Computed values

With PET-OMAD-S (machine-learned potential), we obtain for a two-dimensional (2D) nanosheet of NbSeS an in-plane ⟨Y_2D⟩ of 62.11 N/m.
Calculations on chalcopyrite NaPN2 (-1.6% (001) biaxial strain) with DFT (PBEsol) yield a strain energy per atom of 3.782 meV per atom and a mean in-plane stress σ_∥ (positive = tensile) of -3.420 GPa.
With HSE06@PBE, we obtain for In3GaO6 (R3) a calculated energy gap of 2.97 eV.
With DFT (PBEsol), we obtain for beta-gallium sesquioxide (under biaxial strain of +2.4% in the (001) plane, other dimensions fixed) a calculated energy gap of 1.83 eV. Experimentally, unstrained Ga2O3 (β, C2/m) has a band gap of 4.8 eV (298 K).
Calculations on Ga2In2SSe3 (P3m1, No. 156) (uniaxially strained by -2% along [11-20]) with PBEsol+D3 yield a strain energy per atom of 2.267 meV per atom and a σ_uniaxial (tensile > 0) of -1.451 GPa.
With DFT (PBE), we obtain for Cu2AgNi (P2/m, No. 10) a formation enthalpy of 0.14 eV per atom.
With r2SCAN meta-GGA, we obtain for GaAl3Cd2S8 (C2, No. 5) a minimum first-shell distance around Cd of 2.548 angstrom and a maximum distance from Cd to its first-shell neighbors of 2.551 angstrom.
Calculations on rutile titanium(IV) oxide (P42/mnm, No. 136) with r2SCAN meta-GGA yield a calculated lowest direct band-gap energy E_dir of 2.186 eV. Measurements on TiO2 (P42/mnm) find a smallest direct gap of 3.2 eV (rutile).
Calculations on Sb2Se2Te (R-3m, No. 166) (under biaxial strain of +3% in the (0001) plane, other dimensions fixed) with GW (G₀W₀@PBE) yield a calculated energy gap of 0.40 eV.
With WC, we obtain for NiNaF3 (Pm-3m) (on the lattice of NiHgF3) a largest local spin magnetic moment μ_spin of 1.713 Bohr magnetons. When unstrained NiNaF3 (orthorhombic, Pnma) is measured, the ordered moment is 2 μB (for Ni, 4.2 K).
With MACE-MPA-0 (machine-learned potential), we obtain for 2H-carborundum (-1% (11-20) biaxial strain) a lowest zone-center optical phonon frequency (negative if imaginary) of 258.0 cm⁻¹.
Calculations on a sheet of Hf2N2ClBr with RPBE yield a calculated lowest direct band-gap energy E_dir of 2.449 eV.
Calculations on rock-salt yttrium(III) nitride (Fm-3m, No. 225) (uniaxially strained by +1.6% along [110], zero transverse strain) with RPBE yield a calculated lowest direct band-gap energy E_dir of 0.685 eV. Experiment gives unstrained YN (Fm-3m) a smallest direct gap of 1.45 eV (powder, optical absorption edge).
With DFT (PBE), we obtain for NbReSi4 (C2/m) (+1.6% biaxial strain in the (001) plane) a maximum distance from Nb to its first-shell neighbors of 2.684 angstrom and an ε_⊥ (normal to the (001) plane) of -0.841 %.
Calculations on Ta4Ru2N3 (C2/m) (+1.5% biaxial strain in the (001) plane) with DFT (PBEsol) yield an atomic volume of 12.7 Å^3/atom.
Calculations on VTi2Hf2N5 (I4/mmm, No. 139) (under 8 GPa) with DFT (PBEsol) yield an atomic volume of 9.8 Å^3/atom.
Calculations on MnFe2Ni3 (C2/m) (-1% uniaxial strain along [100]) with MACE-MPA-0 (machine-learned potential) yield an atomic volume of 11.4 Å^3/atom.
With DFT (PBE), we obtain for Ga3Al2P5 (I-4m2) (on the lattice of Ga3Al2As5) (remark: doubtful) a mean electronic dielectric constant ε_∞ of 10.86 and a mean long-wavelength refractive index of 3.296.
With PBE+D3(BJ), we obtain for Hf2S2SeTe (P3m1, No. 156) (fixed Mo2S2SeTe cell) an average nearest-neighbor distance of 2.589 angstrom and a mean bond length between the Hf site and its 6 nearest neighbours of 2.620 angstrom.
With DFT (PBE), we obtain for Pt2Pd2GeSi3 (Pm) (-2.25% uniaxial strain along [010], other dimensions held) a DOS within ~0.2 eV of E_F of 0.276 states/eV per atom.
With DFT (PBE), we obtain for LaYAl2O6 (R32) (+0.5% uniaxial strain along [0001]) a calculated energy gap of 4.60 eV.
Calculations on Mn3SO6 (R3) with DFT (PBE) (remark: doubtful) yield a hole conductivity effective mass (directional harmonic mean) of 4.031 m₀.
Calculations on GaInNSb (Pm, No. 6) with PBE+D4 yield a formation enthalpy of 0.07 eV per atom.
Calculations on magnesium metasilicate (R32, No. 155) with rigid-ion Morse (force field) yield a stiffness matrix element C44 of 46.13 GPa, a Poisson's ratio (Voigt–Reuss–Hill average) of 0.343, a longitudinal wave speed c_L in a polycrystal of 9.272 km s⁻¹, a transverse wave speed c_T in a polycrystalline solid of 4.531 km s⁻¹ and a Debye temperature from elastic wave velocities of 725.8 K. Measurements on MgSiO3 (bridgmanite, Pnma) find a transverse speed of sound of 6.69 km/s. Measurements on MgSiO3 (enstatite, Pbca) find a Poisson's ratio of 0.22 and a Debye temperature of 734 K (298 K, from elastic constants). Measurements on MgSiO3 (perovskite, Pnma) find a longitudinal speed of sound of 10.94 km/s (298 K, isotropic average).
With PBE0@PBE, we obtain for wurtzite ZnSe (P63mc) (-3% biaxial strain in the (0001) plane) a calculated lowest direct band-gap energy E_dir of 2.939 eV. In experiments on unstrained ZnSe (wurtzite, P63mc), the band gap is 2.8 eV.
With PET-OMAD-S (machine-learned potential), we obtain for CoNiGeSi (Pmc21) (+1.8% shear strain between [001] and [100]) a strain energy per atom of 1.674 meV per atom and a shear stress component of 2.418 GPa.
Calculations on CdMgSSe (P3m1, No. 156) with HSE06@PBE yield a calculated lowest direct band-gap energy E_dir of 2.660 eV.
With PET-MAD-S 1.6 (machine-learned potential), we obtain for WHfCSi (R3m, No. 160) (under biaxial strain of +1.6% in the (0001) plane, other dimensions fixed) a strain energy per atom of 9.020 meV per atom and a mean in-plane stress σ_∥ (positive = tensile) of 6.252 GPa.
With EAM (force field), we obtain for Al5Ni3 (P4/mmm, No. 123) (-1% (001) biaxial strain) (remark: doubtful: it relaxed to a cell whose proportions differ from the given one's by over 8%) a strain energy per atom of 0.789 meV per atom and a mean in-plane stress σ_∥ (positive = tensile) of -1.049 GPa.
With PET-OMAD-S (machine-learned potential), we obtain for AuHg3 (Pm-3m) (remark: doubtful: the cell is unstable against strain in DFT) a stiffness matrix element C11 of 84.56 GPa, a stiffness matrix element C12 of 69.85 GPa and a stiffness matrix element C44 of -15.58 GPa.
With GFN1-xTB (tight binding), we obtain for tungsten(IV) sulfide (P-3m1, No. 164) an atomic volume of 16.3 Å^3/atom. Experiment gives WS2 (R3m) a volume of 17.74 Å³/atom (diffraction).
Calculations on InNaTe2 (I4/mcm, No. 140) with r2SCAN meta-GGA yield an atomic volume of 31.8 Å^3/atom. Experiment gives it a volume of 31.53 Å³/atom (diffraction).